At the HSE06 level, a neutral missing Sb atom in tetragonal CrPt6Sb (P4/mmm, no. 123) (32-atom supercell) shows a density of states within about 0.4 eV of the Fermi level of 0.634 states/eV per atom, a spin polarisation near the Fermi level of 25.94 % and a largest spin moment on one atom of 3.223 μB.
At the LDA level, Tl substituting for Sn (next to 1 Ge and 3 Sn) in Sn5Ge4Si3 (Cm) (1 in 15) shows a density of states within about 0.4 eV of the Fermi level of 0.195 states/eV per atom.
At the r2SCAN+D3(BJ) level, a neutral missing Te atom (6-fold site) in orthorhombic TaTe5 (Cmcm, no. 63) (36-atom supercell) shows a density of states within about 0.4 eV of the Fermi level of 0.400 states/eV per atom.
At the r²SCAN level, an isolated sheet of Hf2Ta2S4TeSe3 shows a density of states within about 0.4 eV of the Fermi level of 0.366 states/eV per atom and an energy of mixing from HfTaS2Se2 and HfTaS2Te2 as such sheets of 0.995 meV/atom.
At the HSE06 level, monoclinic MnFe2Pt8 (C2/m, no. 12) shows a density of states within about 0.4 eV of the Fermi level of 0.406 states/eV per atom, a spin polarisation near the Fermi level of -32.45 % and a largest spin moment on one atom of 4.344 μB.
According to r²SCAN, a neutral missing In atom in trigonal ordered InP0.5As0.5 (P3m1, no. 156) (36-atom supercell) has a density of states within about 0.4 eV of the Fermi level of 0.394 states/eV per atom.
At the HSE06 level, orthorhombic Y6RuRh5 (Cmmm, no. 65) shows a density of states within about 0.4 eV of the Fermi level of 0.298 states/eV per atom.
Experimentally, Fe3Ga (Fm-3m) has an ordered moment of 2.5 μB (for Fe). At the HSE06 level, D019 Fe3Ga shows a density of states within about 0.4 eV of the Fermi level of 0.370 states/eV per atom, a spin polarisation near the Fermi level of -33.02 % and a largest spin moment on one atom of 3.095 μB.
According to OFR2, a substitutional Cr impurity at the Zr site (8-fold site) in Mn5Si3-type Zr5Si3 (P6_3/mcm, no. 193) (5% Cr-doped) has a density of states within about 0.4 eV of the Fermi level of 0.557 states/eV per atom.
According to OFR2, hexagonal Pd6InSn (P-6m2, no. 187) has a density of states within about 0.4 eV of the Fermi level of 0.533 states/eV per atom.
At the PBEsol level, Pb substituting for In in MgLaAgIn (F-43m) (1 in 8) shows a density of states within about 0.4 eV of the Fermi level of 0.423 states/eV per atom.
At the r²SCAN level, Hf3Zn2Pb (P4/mmm) shows a density of states within about 0.4 eV of the Fermi level of 0.648 states/eV per atom.
At the PBEsol level, a neutral missing O atom in hexagonal Zr5Ge3O (P6_3/mcm, no. 193) (36-atom supercell) shows a density of states within about 0.4 eV of the Fermi level of 0.452 states/eV per atom.
At the HSE06 level, a neutral missing Y atom in tetragonal YFeB (P4/nmm, no. 129) (24-atom supercell) shows a density of states within about 0.4 eV of the Fermi level of 0.434 states/eV per atom, a spin polarisation near the Fermi level of -6.92 %, a net spin moment of the cell of 11.43 μB and a largest spin moment on one atom of 1.973 μB.
According to r2SCAN+SOC, NbTi2Si3C6 (P3m1) has a density of states within about 0.4 eV of the Fermi level of 0.249 states/eV per atom.
According to r²SCAN, Ac2CoCuO6 (C2/m) (remark: doubtful) has a density of states within about 0.4 eV of the Fermi level of 0.178 states/eV per atom, a spin polarisation near the Fermi level of -24.39 % and a largest spin moment on one atom of 2.610 μB.
At the HSE06 level, a substitutional Ag impurity at the Mg site in tetragonal SrMg2AuGa (I4mm, no. 107) (1/10 substitution) shows a density of states within about 0.4 eV of the Fermi level of 0.473 states/eV per atom.
According to optB88-vdW, a neutral Ta-on-Hf antisite (site 1 of 2) in Hf4TaC5 (R-3m) (30-atom cell) has a density of states within about 0.4 eV of the Fermi level of 0.218 states/eV per atom.
At the PBEsol level, a substitutional Br impurity at the P site in trigonal MoP (P3m1, no. 156) (1/18 substitution) shows a density of states within about 0.4 eV of the Fermi level of 0.403 states/eV per atom.
At the HSE06 level, neutral Y on the Rh site (site 2 of 2) in tetragonal Y4Rh3Au (P4/mmm, no. 123) (32-atom supercell) shows a density of states within about 0.4 eV of the Fermi level of 0.477 states/eV per atom.
At the HSE12s level, neutral Pd on the Hf site in hexagonal HfPdNiAl (P6_3mc, no. 186) (32-atom supercell) shows a density of states within about 0.4 eV of the Fermi level of 0.458 states/eV per atom.
At the HSE06 level, MoPt4 (I4/mmm) shows a density of states within about 0.4 eV of the Fermi level of 0.697 states/eV per atom.
At the r²SCAN level, CoPtCu5 (Cm) shows a density of states within about 0.4 eV of the Fermi level of 0.416 states/eV per atom, a spin polarisation near the Fermi level of -28.00 % and a largest spin moment on one atom of 1.960 μB.
At the r²SCAN level, Nb substituting for Ta in a sheet of TaMoS2Te2 (1 in 6) shows a density of states within about 0.4 eV of the Fermi level of 0.585 states/eV per atom.
At the MS-B86bl level, trigonal Hf3Zr3NiSb2 (P31m, no. 157) shows a density of states within about 0.4 eV of the Fermi level of 0.721 states/eV per atom.
At the rev-vdW-DF2 level, MgHf2Pd9 (P4/mmm) shows a density of states within about 0.4 eV of the Fermi level of 0.536 states/eV per atom.
According to HSE12s, a neutral missing Ni atom (next to 8 Al) in tetragonal IrNi3CuAl5 (P4mm, no. 99) (40-atom supercell) has a density of states within about 0.4 eV of the Fermi level of 0.233 states/eV per atom.
According to HISS, neutral Rh on the Ge site in tetragonal Sr2RuRhGe2 (P-4m2, no. 115) (24-atom supercell) has a density of states within about 0.4 eV of the Fermi level of 0.325 states/eV per atom.
According to HSE06, a substitutional Li impurity at the Zn site in tetragonal Pt2PdZn4 (I4/mmm, no. 139) (1/16 substitution) has a density of states within about 0.4 eV of the Fermi level of 0.213 states/eV per atom.
According to r²SCAN, P substituting for Si (site 8 of 8) in Si4CGe3 (Pmm2) (12.5% P) has a density of states within about 0.4 eV of the Fermi level of 0.097 states/eV per atom.
At the r²SCAN level, a substitutional Co impurity at the Mn site in tetragonal CuMn2S4 (I4_1/amd, no. 141) (1/8 substitution) shows a density of states within about 0.4 eV of the Fermi level of 0.344 states/eV per atom, a spin polarisation near the Fermi level of 88.88 %, a net spin moment of the cell of 24 μB and a largest spin moment on one atom of 3.655 μB.
According to rSCAN, neutral As on the Pd site (site 1 of 3) in tetragonal Ba2Pd4ZnAs3 (P-4m2, no. 115) (30-atom supercell) has a density of states within about 0.4 eV of the Fermi level of 0.437 states/eV per atom.